DFT results

trigonal SrBi$_2$O$_6$ in P$\bar{3}$1m, No. 162; HSE06 hybrid DFT; atomic volume: 15.9 A^3/atom [lab value: volume 15.77 Å³/atom (diffraction)]
tetragonal CaSc$_2$O in P4/nmm, No. 129, (001) surface; r2SCAN meta-GGA; surface formation energy: 0.65 J m-2
trigonal MgAg$_6$Al$_2$ in P$\bar{3}$m1, No. 164, (0001) surface; r2SCAN meta-GGA; work function φ: 4.42 eV
SnVO2 in R-3m; r2SCAN meta-GGA; calculated band gap: 0.00 eV
cubic Mg$_3$CdS$_4$ in P$\bar{4}$3m, No. 215, thallium-on-cadmium substitution (Tl$_{\mathrm{Cd}}$); r2SCAN, against HSE06's band edges; donor energy level below the bottom of the conduction band: 1.42 eV; acceptor level position above E$_v$: 2.84 eV; depth of the defect's deepest level from the nearer band edge: 1.42 eV
tetragonal TiWGe$_2$Sb$_2$ in P4mm, No. 99; r2SCAN meta-GGA; heat of formation: -0.12 eV atom⁻¹
GeS2 in P3221; r2SCAN+rVV10; heat of formation: -0.33 eV atom⁻¹ [lab value: GeS2 (P21/c): formation enthalpy -125 kJ/mol, or -0.431 eV per atom (at 298 K, by fluorine bomb calorimetry)]
monoclinic Ta$_2$WMo$_2$O$_{14}$ in C2/m, No. 12; HSE06 hybrid DFT; calculated band gap: 3.34 eV
LiNbO2 in P-6m2, neutral Nb vacancy; r2SCAN meta-GGA; vacancy-induced change in total magnetic moment: 1 μB
Ti2Si2PSe in P21/m; r2SCAN meta-GGA; ρ$_{calc}$: 4.69 g cm⁻³; decomposition energy ΔE$_d$ (compound minus competing phases): 93 meV atom⁻¹; E$_{coh}$: 4.92 eV atom⁻¹; density of states at the Fermi level: 0.29 per eV per atom
tetragonal Y$_2$O$_2$Te (yttrium oxytelluride) in I4/mmm, No. 139; r2SCAN meta-GGA; modulus of elasticity in shear: 42 GPa; tensile modulus: 109 GPa
Mn2SnO6 in P-31m, (10-11) surface; r2SCAN meta-GGA; E$_{vac}$ − E$_{VBM}$: 6.90 eV
rhombohedral PbNi$_2$V$_2$O$_8$ (lead nickel vanadate) in R$\bar{3}$, No. 148; r2SCAN+U; maximum on-site magnetic moment: 1.68 μB; saturation magnetization: 0.00 T; ferromagnetic stabilization energy relative to the lowest competing magnetic order: -25 meV per magnetic atom
cubic PtGeSi in F$\bar{4}$3m, No. 216; r2SCAN meta-GGA; magnetic moment: 0.00 Bohr magnetons per atom
tetragonal LiPa$_3$O$_8$ in I4/mmm, No. 139; r2SCAN meta-GGA; compression modulus: 191 GPa
hexagonal Ta$_4$GeC$_3$ in P6$_3$/mmc, No. 194, (10$\bar{1}$0) surface; DFT (PBEsol); work function φ: 3.78 eV
rhombohedral K$_4$Bi$_2$Si$_2$O$_7$(CO$_3$)$_2$ in R$\bar{3}$m, No. 166; HSE06 hybrid DFT; calculated direct band gap: 5.23 eV
rhombohedral BaSb$_2$(PO$_4$)$_4$ in R$\bar{3}$, No. 148; r2SCAN+rVV10; magnetic moment: 0.00 Bohr magnetons per atom
cubic Ti$_3$Re$_4$Si in Im$\bar{3}$m, No. 229; r2SCAN meta-GGA; calculated band gap: 0.00 eV
PdCu2Be6 in R-3m; r2SCAN+rVV10; calculated band gap: 0.00 eV
triclinic Mg$_4$Sn$_5$O$_{14}$ in P$\bar{1}$, No. 2; NEVPT2; Ni²⁺ ³A_2 → ³T_2 transition energy: 0.87 eV; position of the ³A_2(³F) → ³T_1(³F) band of Ni²⁺: 1.49 eV; Ni²⁺ ³A_2 → ³T_1(P) transition energy: 3.13 eV
monoclinic V$_2$O$_5$ (vanadia) in C2/m, No. 12; r2SCAN+D4; atomic volume: 14.4 A^3/atom [lab value: V2O5 (Pmmn): volume 12.91 Å³/atom (diffraction)]
orthorhombic Al$_2$GeO$_5$ in Pnma, No. 62; r2SCAN meta-GGA; modulus of elasticity in shear: 83 GPa; tensile modulus: 213 GPa
rhombohedral Cs$_3$Cu$_3$P$_2$ in R$\bar{3}$m, No. 166; HSE06 hybrid DFT; calculated direct band gap: 2.04 eV; calculated band gap including spin-orbit coupling: 1.86 eV
AlI3 in P21/c; r2SCAN+rVV10; magnetic moment: 0.00 Bohr magnetons per atom
monoclinic Y$_4$O$_4$(O$_2$)F$_2$ in C2/m, No. 12; r2SCAN meta-GGA; atomic volume: 13.0 A^3/atom
Hf4In3C2 in P-6m2, (0001) surface; the study of adsorption in HSE06+D4 (starting from r2SCAN's structures); HSE06-D4 E$_{ad}$ of H: 0.31 eV
Th2Pd6B in Fm-3m, (331) surface; r2SCAN meta-GGA; surface formation energy: 1.22 J m-2
orthorhombic MgIn$_2$S$_4$ (magnesium indium sulfide) in Pnma, No. 62; r2SCAN+rVV10; heat of formation: -1.03 eV atom⁻¹
orthorhombic MnPdGe in Ima2, No. 46, (101) surface; r2SCAN meta-GGA; surface formation energy: 1.07 J m-2
rhombohedral PbSn$_2$Te$_4$ in R$\bar{3}$m, No. 166; r2SCAN+rVV10; interlayer sliding barrier: 2.49 meV/Å^2; sliding energy barrier (higher value if there are two interlayer gaps): 2.49 meV/Å^2
LiCu4O8 in C2/m; r2SCAN meta-GGA; magnetic moment: 0.00 Bohr magnetons per atom